1. InO(OH) in Pmn2$_1$: r²SCAN bulk modulus 133 GPa
2. SrMg$_5$In$_2$ in Immm: r2SCAN+rVV10 formation energy -0.21 eV per atom
3. Ag2Al2Se3S in C2: r²SCAN (remark: no self-trapped carrier was found) hole self-trapping energy 0.00 eV
4. γ′-Ni$_3$Al in Pm-3m: r2SCAN, from the Fermi surface mean plasma frequency 4.49 eV
5. SrYCuS$_3$ in Pnma: HSE computed least direct gap 2.24 eV
6. ordered CdTe$_{0.25}$Se$_{0.75}$ in P-43m, Li interstitial defect: r2SCAN+rVV10 (remark: may include the filling of a band) binding energy of one added Li atom 0.52 eV, voltage for one added Li atom 0.52 V
7. HfSi$_2$O$_6$ in C2/c, (11-1)-oriented surface: HSE06, as a correction to r2SCAN ionisation energy by HSE06 9.55 eV, electron affinity by HSE06 2.11 eV
8. Sn$_2$Te$_5$ in C2/m: HSE computed band gap 0.77 eV
9. K$_2$AuSb in Cmcm: r2SCAN+rVV10 density 5.01 g/cm³, energy above competing phases -37 meV/atom, cohesive energy 2.70 eV/atom
10. MnFe$_4$ in Fmmm, (013)-oriented surface: r²SCAN surface energy 2.12 J/m²
11. Nd$_2$Fe$_4$Ir$_{13}$ in R3m, (0001)-oriented surface: r²SCAN surface energy 2.28 J/m²
12. monazite LaPO$_4$: the study of doping limits (r2SCAN, against HSE06's band edges) n-type doping limit below the conduction-band bottom 1.65 eV, p-type doping limit above the valence-band top 1.25 eV
13. GeS$_2$-II, (100)-oriented surface: r2SCAN+rVV10 surface energy 0.69 J/m²
14. Ag16Cu8AuP7Se32 in P1, (01-1) surface: r²SCAN (remark: may be polar) surface energy 0.23 J/m²
15. CsCl-type RhGa: r²SCAN volume 13.6 Å³ per atom; vs experimental value: volume = 13.55 Å³/atom (diffraction)
16. Lu8Y7MnO24 in C2/m: r2SCAN0 formation energy -3.67 eV per atom
17. Y$_2$Mo$_4$O$_{15}$ in P2$_1$/c, vanadium dopant on an Y site: r2SCAN, against HSE06's band edges defect's donor level, below the conduction-band bottom 2.40 eV, defect's acceptor level, above the valence-band top 4.03 eV, defect's deepest level, from the nearer band edge 2.40 eV
18. L12 VPd$_3$: r²SCAN mean energy of a set of vacancies 1.39 eV
19. full-Heusler Co$_2$TiGe: r²SCAN energy of the cheapest swap of two unlike atoms 2.73 eV
20. Ti$_6$O in P-31c: r²SCAN shear modulus 30 GPa, Young's modulus 84 GPa
21. sodalite-type Ca$_4$Al$_6$O$_{13}$: r²SCAN bulk modulus 101 GPa
22. ScMnSi2 in Pbam, compare: mixture: RPBE volume in RPBE 14.85 Å³ per atom, formation energy in RPBE -0.615 eV per atom, largest moment on an atom in RPBE 1.98 μB
23. Ba$_6$Si$_2$O in P2$_1$/c: r²SCAN density 4.39 g/cm³, energy above competing phases 63 meV/atom, cohesive energy 3.57 eV/atom
24. Ag$_2$MgGeTe$_4$ in I-4: a search for surface states (r2SCAN) (remark: may differ on a face or cut of like energy; a learned potential puts a cut that couldn't be used 0.06 J/m² lower) computed part of the gap that surface states fill 0.14 eV, computed reach of filled surface states into the gap 0.14 eV, computed reach of empty surface states into the gap 0.00 eV
25. Nb$_5$Te$_4$ in I4/m: r²SCAN formation energy -0.44 eV per atom
26. BiScO$_3$ in R3c: r²SCAN formation energy -2.55 eV per atom
27. B2 FeCo in Pm-3m: r²SCAN mean surface energy of the equilibrium shape 2.782 J/m², flatness of the equilibrium shape 1, elongation of the equilibrium shape 1, sphericity of the equilibrium shape 0.96, formation energy of a 5 nm particle 0.028 eV per atom
28. ScSnO in P4/nmm: r²SCAN volume 18.1 Å³ per atom
29. Cs$_3$Mg$_2$Cl$_7$ in I4/mmm: r2SCAN+rVV10 formation energy -2.35 eV per atom
30. CaTi5O11 in P21/c, (001) surface: r²SCAN surface energy 1.00 J/m²
31. YSi in Pnma: r²SCAN volume 21.7 Å³ per atom
32. Na$_2$Sn$_2$Se$_3$ in P2$_1$/c, (101)-oriented surface: r2SCAN+rVV10 surface energy 0.38 J/m²